Calculated properties

In₃AlGaAs₅ (Cm) | PET-MAD-S 1.6 (machine-learned potential) | volume 26 Å³ per atom
PbHgS₂ (P-4m2) | r²SCAN | volume 31 Å³ per atom
white tin (tin) | PBEsol | lattice constant a 5.816 Å | lattice constant c 3.155 Å | density 7.389 g/cm³ | mean distance to the nearest neighbour 3.013 Å; vs measured: a = 5.832, c = 3.181 Å (body-centred tetragonal, 298 K), density 7290 kg/m³ (β (white), 293 K)
WMoS₂Se₂ (P3m1) | HSE06@PBE | computed band gap 1.1 eV; vs measured: WMoS2Se2 (alloy, P63/mmc): optical gap 1.74 eV (nanostructure, UV-Vis absorbance)